Simulation summary

rhombohedral PbGe₃ (R3m, #160)
functional: PET-MAD-S 1.6 (machine-learned potential)
remark: without LO-TO splitting
maximum zone-center phonon frequency (no LO-TO splitting): 264 cm-1

tetragonal CsHSe (I4mm, #107)
functional: DFT-LDA
atomic volume: 32.5 Å³ per atom

rhombohedral ScIn₃AlN₅ (R3m, #160)
functional: TM
electron band mass: 0.12 m₀

cubic YScPtPd (F-43m, #216)
functional: optB86b-vdW
formation energy from the elements: -1.05 eV per atom

tetragonal SrPd₂GeP (I4mm, #107)
functional: DFT (PBEsol)
minimum optical phonon frequency ω_min at the Γ point (imaginary modes negative): 68.72 cm-1
phonon resistivity ρ_ph perpendicular to c at T = 300 K: 40.87 μΩ-cm
phonon contribution to the c-axis resistivity at 300 K: 17.99 μΩ-cm
e-ph coupling constant: 0.534
300 K electron mean free path: 5.208 nm

MgMn2O3 (Immm)
functional: r2SCAN meta-GGA
remark: not the ground state
net spin moment: 1.67 μB per atom

rhombohedral HfSe₂ (R-3m, #166)
functional: HSE06+D3(BJ)
computed band-gap energy: 0.75 eV
experimental value: HfSe2 (1T octahedral layered, P-3m1): band gap = 1.13 eV

cubic Nb₃CrC₄ (Pm-3m, #221)
functional: r2SCAN meta-GGA
net spin moment: 0.29 μB per atom

cubic Ag₃AsSe₄ (P-43m, #215), biaxially strained by -2.4% in the (111) plane, cell otherwise fixed
functional: HSE06 hybrid DFT
remark: without LO-TO splitting
maximum zone-center phonon frequency (no LO-TO splitting): 277 cm-1

hexagonal Ca₂Al₃Ge (P-6m2, #187)
functional: DFT (PBEsol)
ρ_0λ along c: 29.57 10⁻¹⁶ Ω m²

orthorhombic Cd₂AlNO₂ (Cmc2₁, #36)
functional: r2SCAN+D3(BJ)
atomic volume: 13.7 Å³ per atom

LaNi2P2 (I4/mmm), on the lattice of ZrNi2P2
functional: MACE-MPA-0 (machine-learned potential)
remark: without LO-TO splitting
maximum zone-center phonon frequency (no LO-TO splitting): 416 cm-1

tetragonal Cu₂MgSiS₄ (I-42m, #121)
functional: r2SCAN meta-GGA
density: 3.444 g/cm3
mean nearest-neighbor separation: 2.220 Å
lattice parameter along the a axis: 5.386 Å
unit-cell edge length c: 10.23 Å
average of the 4 shortest interatomic distances from the Mg site: 2.457 Å
experimental value: Cu2MgSiS4 (orthorhombic, Pmn21): density = 3.392 g/cm³ (from X-ray cell)

tetragonal La₄Ru₄Si₃Ge (I4mm, #107)
functional: PET-OMAD-S (machine-learned potential)
K_0: 79 GPa

rhombohedral HgGa₄P₄Te (R3m, #160)
functional: SCAN
DOS within ~0.2 eV of E_F: 0.057 states/eV per atom

cubic YbNi₄Cd (F-43m, #216)
functional: HSE06 hybrid DFT
atomic volume: 14.2 Å³ per atom

orthorhombic K₂SnGeTe₄ (Fmm2, #42)
functional: HSE06 hybrid DFT
computed band-gap energy: 0.95 eV

tetragonal Au₃CuCl₄ (I-42m, #121)
functional: r2SCAN meta-GGA
remark: without LO-TO splitting
maximum zone-center phonon frequency (no LO-TO splitting): 234 cm-1

monoclinic RbScGeBr₂Cl₄ (C2, #5)
functional: DFT (PBEsol)
polycrystalline shear modulus in the Voigt-Reuss-Hill approximation: 4.61 GPa
E_Hill: 12.53 GPa
frequency of the highest optical mode at Γ in the computed cell: 300.9 cm-1
RbScGeCl₆–RbScGeBr₆ mixing energy (P312 endmembers as reference): -1.309 meV atom⁻¹
Poisson's ratio ν_H in the Hill approximation: 0.359
polycrystalline longitudinal sound velocity: 2.686 km/s

wurtzite BeS (P63mc), -0.75% biaxial strain in the (11-20) plane
functional: SevenNet-l3i5+D3(BJ) (machine-learned potential)
atomic volume: 14.0 Å³ per atom

infinite-layer LaNiO₂, (100) in-plane biaxial strain of -3%
functional: DFT (PBEsol)
net spin moment: 0.00 μB per atom

SnGe5 (P3m1), at 4.5 GPa
functional: DFT-LDA
DOS within ~0.2 eV of E_F: 0.046 states/eV per atom

RbCdP (P-6m2)
functional: HSE03
computed direct band gap: 0.786 eV

Ti4PAsBi2 (P2/m)
functional: r2SCAN meta-GGA
density: 7.559 g/cm3
mean nearest-neighbor separation: 2.564 Å
lattice parameter along the a axis: 6.498 Å
lattice constant b: 3.708 Å
unit-cell edge length c: 6.867 Å
interaxial angle β in the conventional cell: 108.3 deg